Computed values

Ba2Pd3AuSn4 [No. 115], neutral tin vacancy (site 1 of 3), supercell size: 30 atoms
functional: HISS
DOS within ~0.4 eV of EF: 0.455 states/eV per atom

Ge2Si [No. 5]
functional: PET-OMat-S (machine-learned potential)
volume per atom: 20.5 Å3/atom

Fe5Sb2As2 [No. 44]
functional: r²SCAN
volume per atom: 16.3 Å3/atom

Pd2PtSn2 [No. 36]
functional: HISS
DOS within ~0.2 eV of EF: 0.259 states/eV per atom

CdZn2O3 [Cc], (010) surface, 5.0 Å film
functional: r²SCAN
computed E_gap: 1.27 eV

LaY3Si4 [No. 8]
functional: r²SCAN
bulk elastic modulus: 82 GPa

Fe2Ir(0 0 1) surface [No. 63], 10.1 Å thick film
functional: GGA-PBEsol
remark: not the ground state; doubtful
DOS within ~0.2 eV of EF: 1.198 states/eV per atom
spin polarisation of the electronic states near the Fermi level: -9.03 %
maximum atom-resolved spin moment: 2.402 μ_B

CuAl2-type FeGe2
functional: r²SCAN
DOS within ~0.4 eV of EF: 0.402 states/eV per atom
spin polarisation of the electronic states near the Fermi level: -4.91 %
maximum atom-resolved spin moment: 2.018 μ_B
experimental value: ordered moment 1 μB (for Fe, 4.2 K, approximate)

Sr3NBi(11-20) surface [No. 194], 14.5 Å thick film
functional: r²SCAN
surface energy per unit area: 0.70 J m-2

Ca2MgNi2 [Immm], (100) surface, 12.4 Å film
functional: vdW-DF-cx
remark: doubtful: it includes the strain energy of another functional's geometry
surface energy per unit area: 1.08 J m-2

Fe2O3 [No. 167]
functional: GGA-PBEsol
remark: doubtful: the run may have ended in a false, metastable or unconverged electronic or spin state
volume per atom: 8.4 Å3/atom
experimental value: volume 10.04 Å³/atom (diffraction)

Ti5Ir6Zn [Immm], (001) surface, 6.2 Å film
functional: HSE12s
remark: doubtful: it includes the strain energy of another functional's geometry
surface energy per unit area: 2.85 J m-2

MnAl12 [No. 204], bismuth dopant on a manganese site, substitution level 1/4
functional: rev-vdW-DF2
DOS within ~0.4 eV of EF: 0.385 states/eV per atom

SrAgVTe3(0 1 0) surface [No. 11], 8.4 Å thick film
functional: optPBE-vdW
maximum atom-resolved spin moment: 2.176 μ_B

V8Ni [I4/mmm], (100) surface, 17.4 Å film
functional: GGA-PBEsol
remark: doubtful: the cells may be in different spin or electronic states, so their differences needn't come from the stated change
surface energy per unit area: 3.29 J m-2

perovskite RbUO3, cesium dopant on a rubidium site, substitution level 1/7
functional: r2SCANh
computed HOMO-LUMO energy gap ΔEHL: 2.602 eV
net spin magnetisation per cell: 7 μ_B
maximum atom-resolved spin moment: 0.895 μ_B